formula  space group  case  experiment  method  remark  E$_{form}$ [eV/atom]
tetragonal SnPb$_2$Se$_3$  I4/mmm, #139  -  -  r²SCAN+rVV10  doubtful: it includes the strain energy of another functional's geometry  -0.59
monoclinic WNbSe$_4$  C2/m, #12  two-dimensional (2D) nanosheet, 1 layer  -  rev-vdW-DF2  doubtful: it includes the strain energy of another functional's geometry  -0.59
monoclinic Sb$_6$SeTe$_8$  Cm, #8  -  -  PET-OMAD-S+D3(BJ) (machine-learned potential)  -  -0.13
monoclinic Sn$_2$TiHfS$_8$  C2/m, #12  -  -  MACE-MPA-0 (machine-learned potential)  -  -0.87
Ge2TeSe  Pmc21  sheet, 1 layer  -  rev-vdW-DF2  -  -0.03
CrB-type CaSi  Cmcm  -  formation enthalpy = -99.21 kJ/mol (powder, 298 K, Knudsen effusion mass spectrometry and microbalance)  PBE  -  -0.59
Mg3Zn3Te5Se  P31m  -  -  revPBE  doubtful: it includes the strain energy of another functional's geometry  -0.68
tetragonal Bi$_2$O$_2$Se  I4/mmm, #139  -  formation enthalpy = -438 kJ/mol (give or take 0.035, at 298 K, from decomposition pressures)  LDA  -  -1.19
NbW3Se8  Pm  -  -  PET-OMAD-S (machine-learned potential)  doubtful: it includes the strain energy of another functional's geometry  -0.55
Mg2Zr3O8  P63mc  -  -  MACE-MPA-0 (machine-learned potential)  -  -3.20
rhombohedral Zn$_2$PI  R3m, #160  -  -  revPBE+D3(BJ)  doubtful: it includes the strain energy of another functional's geometry  -0.31
Sn₂AsBr  No. 31  sheet, 1 ML  -  PET-OMAD-S (machine-learned potential)  doubtful: it includes the strain energy of another functional's geometry  -0.32
rhombohedral In$_4$SiGe$_3$O$_{14}$  R$\bar{3}$m, #166  -  -  PBE+D3(BJ)  doubtful: it includes the strain energy of another functional's geometry  -1.83
orthorhombic TiZrSi$_2$  Pmn2$_1$, #31  -  -  MACE-MPA-0 (machine-learned potential)  -  -0.84
CuPt-ordered GaInP$_2$  R3m, #160  -  -  PET-OMAD-S+D3(BJ) (machine-learned potential)  -  -0.23
osbornite (TiN)  -  -  formation enthalpy = -80.5 kcal/mol (face-centred cubic)  PBE  doubtful: it includes the strain energy of another functional's geometry  -1.73